DFT results

With GGA-PBEsol, we obtain for NaO$_2$Cl (Cmcm, No. 63) an average volume per atom of 14.9 Å³ per atom. With r2SCAN meta-GGA, we obtain for Cs2Na2HfSe4 (C222) a density of 3.977 g/cc, a ⟨d$_{NN}$⟩ of 2.880 Å, a unit-cell parameter a of 6.867 Å, a b lattice parameter of 14.42 Å, a unit cell dimension c of 6.798 Å and a Na-site bond length averaged over the 4 nearest neighbours of 2.861 Å. Calculations on Au2Al2SeS3 (C2) with r2SCAN meta-GGA yield a hole conductivity effective mass (directional harmonic mean) of 0.720 m_e, a polycrystalline shear modulus in the Voigt-Reuss-Hill approximation of 17.87 GPa, a Hill Young's modulus E$_H$ of 45.91 GPa, a polycrystalline Poisson's ratio ν (Hill average) of 0.284 and a v$_L$ (polycrystal) of 3.163 km s⁻¹. With vdW-DF3-opt2, we obtain for MgCd$_2$HgS$_4$ (I$\bar{4}$2m, No. 121) (+1.6% [100] uniaxial strain) an electron effective mass of 0.13 m_e. Calculations on AgSnBi (Fddd, No. 70) with PET-OMat-S (machine-learned potential) yield a heat of formation of 0.05 eV/atom. With r2SCAN meta-GGA, we obtain for Sr2Ca2AsBiO (I4mm) (+1.5% biaxial strain in the (110) plane) an out-of-plane strain ε$_⊥$ for the (110) orientation of -0.526 %. Calculations on PbAl$_2$ZrO$_6$ (P4/mmm, No. 123) with MACE-MPA-0 (machine-learned potential) (remark: without LO-TO splitting) yield a highest optical phonon frequency at Γ of 825 1/cm. With DFT-LDA, we obtain for IrNiCoCu (P3m1, No. 156) an average volume per atom of 11.6 Å³ per atom. Calculations on Ga5Al3PSb7 (Pmm2) with r2SCAN meta-GGA yield a heat of formation of -0.25 eV/atom. Calculations on KCaPO4 (P21/c) with DSH yield a computed direct band gap of 8.844 eV. With HSE06+D3, we obtain for NbF$_5$ (P4/n, No. 85) (at 3 GPa) a computed direct band gap of 7.126 eV. With r2SCAN+D3(BJ), we obtain for C5H6N2S5 (P-1) (remark: doubtful) a hole conductivity effective mass (directional harmonic mean) of 4.124 m_e. Calculations on AgSb$_2$F$_{12}$ (P$\bar{1}$, No. 2) (-1.6% (001) biaxial strain) with r2SCAN+D3(BJ) yield a maximum distance from Ag to its first-shell neighbors of 2.129 Å and an out-of-plane strain ε$_⊥$ for the (001) orientation of 1.322 %. Calculations on TaNb$_2$WSe$_8$ (P$\bar{6}$m2, No. 187) with HSE06 hybrid DFT yield an electronic density of states near the Fermi level (within about 0.4 eV) of 0.426 states/eV per atom. With Stillinger-Weber (force field), we obtain for Cd$_3$HgTe$_4$ (Fmm2, No. 42) (-0.75% [110] uniaxial strain) an average volume per atom of 33.8 Å³ per atom. With r2SCAN meta-GGA, we obtain for VAg$_8$ (I4/mmm, No. 139) (antiferromagnetic order between adjacent (110) planes) an electronic density of states near the Fermi level (within about 0.4 eV) of 0.478 states/eV per atom and a largest local magnetic moment (spin contribution) of 2.701 μ_B. With HSE06@PBE, we obtain for Sb$_2$O$_3$ (Pccn, No. 56) (-2.25% [001] uniaxial strain) a computed direct band gap of 2.786 eV. In experiments on unstrained Sb2O3 (Pccn), the band gap is 3.32 eV (powder, UV-Vis diffuse reflectance). With HSE06 hybrid DFT, we obtain for GaAlBSb$_3$ (Cm, No. 8) an average volume per atom of 25.0 Å³ per atom. With PET-MAD-S 1.6 (machine-learned potential), we obtain for NbTa$_2$SiC$_4$ (P3m1, No. 156) a bulk modulus of 212 GPa. Calculations on Nb2VN3 (Cm) (-1.2% uniaxial strain along [100]) with TPSS yield an electronic density of states near the Fermi level (within about 0.4 eV) of 0.287 states/eV per atom. Calculations on TaMo7 (Immm) with HISS yield an electronic density of states near the Fermi level (within about 0.2 eV) of 0.365 states/eV per atom. Calculations on HfNb$_2$WC$_3$ (R3m, No. 160) with PET-OMat-S (machine-learned potential) yield an elastic stiffness c44 of 32.69 GPa and a polycrystalline Poisson's ratio ν (Hill average) of 0.353. Calculations on Zr$_4$TiO$_5$ (C2/m, No. 12) with mBEEF yield a heat of formation of -2.67 eV/atom. With GFN1-xTB (tight binding), we obtain for B$_3$AlP$_3$As (Pmm2, No. 25) a bulk modulus of 127 GPa. Calculations on Cd2Mg5S4Se3 (R3m) with HSE06 hybrid DFT yield a computed VBM–CBM gap of 2.37 eV. With GGA-PBEsol, we obtain for Mn$_2$Ir (C2/m, No. 12) (at 9 GPa) an electronic density of states near the Fermi level (within about 0.2 eV) of 0.964 states/eV per atom. Calculations on GaAlBi$_2$ (Ama2, No. 40) with GGA-PBEsol yield a density of 6.701 g/cc, a ⟨d$_{NN}$⟩ of 2.742 Å, a unit-cell parameter a of 8.989 Å, a b lattice parameter of 8.982 Å and a unit cell dimension c of 12.64 Å. With PBE0-1/3, we obtain for H$_4$NiO$_2$F$_2$ (C2/m, No. 12) a computed VBM–CBM gap of 8.24 eV. Calculations on AuSnSb (P3m1) with GGA-PBEsol (remark: without LO-TO splitting) yield a highest optical phonon frequency at Γ of 135 1/cm. Calculations on GeSi$_7$ (R$\bar{3}$m, No. 166) (+0.8% (0001) biaxial strain) with HSE06 hybrid DFT yield a computed VBM–CBM gap of 0.00 eV. Calculations on BaSrGeS4 (P21/m) with HLE16 (remark: doubtful) yield a hole conductivity effective mass (directional harmonic mean) of 1.474 m_e. With mBJ, we obtain for SnSi$_2$O$_6$ (C222, No. 21) (+1.2% (001) biaxial strain) an electron effective mass of 0.83 m_e.